Measurements on C20H18 (C2) find a volume of 9.16 Å³/atom (130 K, diffraction). According to PET-MAD-S 1.6+D3(BJ) (machine-learned potential), C20H18 (space group C2) has a volume of 8.8 Å³ per atom.
At the DFT (PBEsol) level, Pb4SnSe3Te2 (space group I4mm) (-2% biaxial strain in the (001) plane) shows a volume of 29.0 Å³ per atom.
At the DFT (PBEsol) level, orthorhombic PdWV6 (space group Fmmm) shows a volume of 13.4 Å³ per atom.
At the hybrid DFT (HSE06) level, rhombohedral Al4Ga3InSb8 (space group R3m) shows a volume of 29.9 Å³ per atom.
When unstrained Sr3V2O8 (R-3m) is measured, the volume is 14.10 Å³/atom (diffraction). At the DFT (r2SCAN) level, Sr3V2O8 (space group R-3m) (+2% biaxial strain in the (10-10) plane) shows a volume of 14.4 Å³ per atom.
At the SevenNet-l3i5+D3(BJ) (machine-learned potential) level, C26H8Cl2F14N2O4 (space group P-1) shows a volume of 11.5 Å³ per atom.
According to DFT (r2SCAN), SrIrGaO6 (space group P312) has a volume of 13.8 Å³ per atom.
At the OFR2 level, tetragonal Ag3Pt2 (space group I4/mmm) shows a volume of 16.0 Å³ per atom.
According to SevenNet-l3i5 (machine-learned potential), tetragonal AlNi2 (space group I4/mmm) has a volume of 11.5 Å³ per atom.
Measurements on C4H12CuN2O4 (P21/c) at ambient pressure find a volume of 8.71 Å³/atom (295 K, diffraction). According to HSE06+D3, C4H12CuN2O4 (space group P21/c) (at 1 GPa) has a volume of 7.9 Å³ per atom.
According to EAM (force field), trigonal Pt2Co3 (space group P-3m1) has a volume of 12.9 Å³ per atom.
Experiment gives unstrained URe2 (Cmcm) a volume of 18.12 Å³/atom (diffraction). According to MACE-MPA-0 (machine-learned potential), URe2 (space group Cmcm) (+1% biaxial strain in the (001) plane) has a volume of 18.3 Å³ per atom.
According to DFT (PBEsol), tetragonal MnPb2NSb (space group P4/mmm) (remark: not the ground state) has a volume of 22.1 Å³ per atom.
According to EAM (force field), orthorhombic Ni7PtCoFe3 (space group Pmm2) has a volume of 11.3 Å³ per atom.
According to SG4, tetragonal Sn4AgPd15 (space group P4/mmm) has a volume of 15.5 Å³ per atom.
At the hybrid DFT (HSE06) level, MnFeIn (space group Pnma) (remark: doubtful: it relaxed to a cell whose proportions differ from the given one's by over 8%) shows a volume of 17.4 Å³ per atom.